DFT results

When Cd5HgSe6 (Cm) (-1.2% [100] uniaxial strain) is calculated with SevenNet-l3i5+D3(BJ) (machine-learned potential), the V/N is 28.8 Å³/atom.
When Bi3SbTe6 (Pm) is calculated with PBE+D3(BJ), the minimum first-shell coordination distance d_min of Sb is 2.982 Å and the maximum distance from Sb to its first-shell neighbors is 3.210 Å.
We ran PET-OMAD-S+D3(BJ) (machine-learned potential) on CO2 (P3221) (at 9 GPa) and found that its relative enthalpy ΔH vs. the P6222 polymorph is -222.7 meV/atom.
When Mg6As3Bi (R-3m) (-1.5% biaxial strain in the (0001) plane) is calculated with PBEsol, the ε_⊥ (normal to the (0001) plane) is 1.786 %.
We ran PBE on BaMnSb2 (I4/mmm) and found that its largest atomic spin magnetic moment is 3.783 Bohr magnetons. Experiment gives it an ordered moment of 3.95 μB (for Mn, at 4 K, by neutron diffraction, on a single crystal).
We ran PET-OMat-S (machine-learned potential) on Pt2Pd3Ge2V3 (P3m1) and found that its lowest Γ-point phonon frequency excluding acoustic modes (imaginary reported as negative) is 41.63 cm-1.
We ran PET-OMat-S (machine-learned potential) on Pb2HfTiO6 (R3m) ((11-20) biaxial strain, ε = +1.5%) and found that its V/N is 13.9 Å³/atom.
When MgTaNbO6 (P42nm) (+0.75% biaxial strain in the (001) plane) is calculated with PBEsol, the ε_⊥ (normal to the (001) plane) is -0.455 %.
When ordered InP0.5As0.5 (P-4m2) ((110) biaxial strain, ε = +1.6%) is calculated with PET-MAD-S 1.6+D3(BJ) (machine-learned potential), the strain-induced change in total energy is 2.943 meV/atom and the mean in-plane normal stress in the tension-positive convention is 1.113 GPa.
We ran PBE on ordered GaSb0.75As0.25 (P-43m) and found that its lattice constant a is 6.102 Å, its density is 5.255 g/cm^3 and its mean nearest-neighbor separation is 2.597 Å.
When ScMnNi2P2 (Pmn2_1) ((001) biaxial strain, ε = +2%) is calculated with SevenNet-0 (machine-learned potential), the strain-induced change in total energy is 5.246 meV/atom and the mean in-plane normal stress in the tension-positive convention is 3.199 GPa.
We ran MACE-MPA-0+D3(BJ) (machine-learned potential) on sillimanite (Al2SiO5) (Pnma) and found that its formation enthalpy is -3.16 eV atom⁻¹. As measured, Al2SiO5 (Pnma) has a formation enthalpy of -2585.8 kJ/mol (sillimanite, 298.15 K).
We ran PBE on YSc2InN4 (I-4m2) ((001) biaxial strain, ε = -2%) and found that its lattice constant a is 4.585 Å, its c-axis length is 9.476 Å, its density is 5.828 g/cm^3, its mean nearest-neighbor separation is 2.270 Å, its minimum first-shell coordination distance d_min of Y is 2.297 Å and its maximum distance from Y to its first-shell neighbors is 2.449 Å.
We ran PBE on rock-salt LiCl (Fm-3m) (remark: doubtful; without LO-TO splitting) and found that its highest Γ-point phonon frequency is 172 cm-1. Experimentally, LiCl (Fm-3m) has a highest zone-centre phonon of 201 cm⁻¹ (film, far-infrared transmission).
When Ag3SbSe3 (R3c) (lattice fixed to that of Ag3AsSe3) is calculated with AM05, the calculated direct band gap is 0.990 eV.
When MoSSe (P-6m2) (under +5.4% shear between [1-100] and [11-20]) is calculated with PBE+D3(BJ), the mean nearest-neighbor separation is 2.445 Å, the minimum first-shell coordination distance d_min of Mo is 2.392 Å and the maximum distance from Mo to its first-shell neighbors is 2.534 Å.
We ran PBE on Ta2MoGa (Fm-3m) and found that its total DOS at the Fermi energy is 1.369 states/eV per atom and its mean magnitude of the group velocity on the Fermi surface is 2.697 10⁵ m/s.
When PbTiO2Se (Pmm2) is calculated with PBEsol, the formation enthalpy is -1.72 eV atom⁻¹.
When LaBiAl2O6 (P4_2/mcm) is calculated with PBEsol, the calculated bandgap energy is 2.68 eV.
We ran LAK on Ba2SnPbO6 (P4/mmm) (remark: doubtful: it includes the strain energy of another functional's geometry) and found that its formation enthalpy is -2.25 eV atom⁻¹.
When LaN (Fm-3m) (lattice fixed to that of PrN) is calculated with r²SCAN, the total DOS at the Fermi energy is 0.213 states/eV per atom and the mean magnitude of the group velocity on the Fermi surface is 3.307 10⁵ m/s.
We ran HSE06@PBE on cristobalite-type BAsO4 (I-4) ((110) biaxial strain, ε = +1.5%) and found that its calculated direct band gap is 6.898 eV.
When MgScSe2I (I-4m2) is calculated with PET-MAD-S 1.6+D3(BJ) (machine-learned potential), the bulk modulus B_0 is 45 GPa.
When LiNi6P4 (P-6m2) is calculated with SevenNet-0 (machine-learned potential), the shear modulus (VRH average) is 35.63 GPa, the Young's modulus E in the Hill approximation is 100.0 GPa, the elastic modulus C11 is 237.7 GPa, the elastic modulus C12 is 157.1 GPa, the elastic modulus C13 is 146.8 GPa and the elastic modulus C33 is 199.4 GPa.